First-principles data

According to Stillinger-Weber (force field), Zn$_2$Cd$_3$Se$_2$Te$_3$ in R3m (+1.5% biaxial strain in the (0001) plane, other dimensions held) (remark: without LO-TO splitting) has a highest-frequency Γ mode without LO–TO splitting of 286 cm^-1.
At the r2SCAN+D4 level, ordered Cd$_{0.25}$Zn$_{0.75}$O in P-4m2 (remark: without LO-TO splitting) shows a highest-frequency Γ mode without LO–TO splitting of 545 cm^-1.
At the HSEsol level, ZrAuCuZn in F-43m (remark: without LO-TO splitting) shows a highest-frequency Γ mode without LO–TO splitting of 199 cm^-1.
According to PET-MAD-S 1.6+D3(BJ) (machine-learned potential), Sn3SeS5 in P3m1 (-0.75% biaxial strain in the (0001) plane) (remark: without LO-TO splitting) has a highest-frequency Γ mode without LO–TO splitting of 371 cm^-1.
At the MACE-MPA-0 (machine-learned potential) level, CuAuZn$_2$ in P4/mmm (remark: without LO-TO splitting) shows a highest-frequency Γ mode without LO–TO splitting of 172 cm^-1.
At the LC-ωPBE level, WMoSc$_2$Mg$_2$O$_8$ in C2/m (+1.5% uniaxial strain along [010]) (remark: not the ground state; without LO-TO splitting) shows a highest-frequency Γ mode without LO–TO splitting of 659 cm^-1.
At the PET-OMAD-S (machine-learned potential) level, Sn$_2$GePb$_5$ in Cmm2 (remark: without LO-TO splitting) shows a highest-frequency Γ mode without LO–TO splitting of 183 cm^-1.
At the PBEsol level, BiIn in P4/nmm (remark: without LO-TO splitting) shows a highest-frequency Γ mode without LO–TO splitting of 117 cm^-1.
According to LDA, RuY in P6$_3$/mmc (remark: without LO-TO splitting) has a highest-frequency Γ mode without LO–TO splitting of 330 cm^-1.
At the PBEsol level, CdZn$_3$Ca$_2$Se$_4$Te$_2$ in P1 (remark: without LO-TO splitting) shows a highest-frequency Γ mode without LO–TO splitting of 234 cm^-1.
According to PBEsol+D3(BJ), GeO$_2$ in Ibam (at 6 GPa) (remark: without LO-TO splitting) has a highest-frequency Γ mode without LO–TO splitting of 808 cm^-1. In the lab, GeO2 (rutile-type, P42/mnm) at ambient pressure shows a highest zone-centre phonon of 873 cm⁻¹ (300 K, micro-Raman spectroscopy).
At the rVV10 level, NbTlOBr$_4$ in C2 (+5.4% shear strain between [010] and [100]) (remark: without LO-TO splitting) shows a highest-frequency Γ mode without LO–TO splitting of 647 cm^-1.